Simulation summary

PBEsol predicts that Pb₂Pt [Fm3̄m, No. 225] has a formation energy of -0.17 eV/atom.
PBEsol gives cadmium(II) sulfate [Cmcm, No. 63] (remark: without LO-TO splitting) a highest zone-center phonon frequency of 1178 cm-1.
HSE03+SOC gives La₂Si [Cmcm, No. 63] a density of states within about 0.2 eV of the Fermi level of 0.741 states/eV per atom.
rVV10 gives sulfur(IV) oxide [Aea2, No. 41] (at 1 GPa) (remark: without LO-TO splitting) a highest zone-center phonon frequency of 1219 cm-1. In the lab, SO2 (Aea2) at ambient pressure shows a highest zone-centre phonon of 1322 cm⁻¹ (infrared absorption).
r2SCAN-L predicts that Al3GaPAsSb2 [Amm2] has a formation energy of -0.38 eV/atom.
vdW-DF predicts that Mg₅SrP₄ [P3̄m1, No. 164] has a volume of 22.3 Å³/atom.
r2SCAN gives MnTiF6 [R-3] a theoretical band gap of 1.77 eV.
MACE-MPA-0 (machine-learned potential) predicts that MoHf₄ [I4/m, No. 87] has a bulk modulus of 121 GPa.
r2SCAN predicts that Al₃In₃P₅Sb [P3m1, No. 156] has a volume of 24.4 Å³/atom.
WC gives AlMgZr₂ [Cmmm, No. 65] (on the lattice of Zr2ZnAl) a density of states within about 0.2 eV of the Fermi level of 0.805 states/eV per atom.
PBEsol+SOC predicts that NiIr₅ [P4/mmm, No. 123] has a density of states within about 0.2 eV of the Fermi level of 1.058 states/eV per atom.
PET-OMat-S (machine-learned potential) gives NbFePbSrO₆ [F4̄3m, No. 216] (remark: not the ground state) a bulk modulus of 194 GPa.
HSE06 predicts that RhPdFeGe [F4̄3m, No. 216] has a volume of 13.9 Å³/atom.
rev-vdW-DF2 gives 3R-tantalum(IV) sulfide (+1% biaxial strain in the (0001) plane) a volume of 19.5 Å³/atom. In the lab, unstrained TaS2 (Fmm2) shows a volume of 35.06 Å³/atom (diffraction).
PBEsol gives ceria (cerium(IV) oxide) (-2.4% biaxial strain in the (001) plane) an energy relative to the unstrained cell of 20.04 meV/atom and a mean in-plane stress, positive in tension of -10.22 GPa.
PBEsol predicts that LaZnSn2 [P4/nmm] (on the lattice of YZnSn2) has a mean distance to the nearest neighbour of 2.910 Å and a mean distance from the La site to its 12 nearest neighbours of 3.197 Å.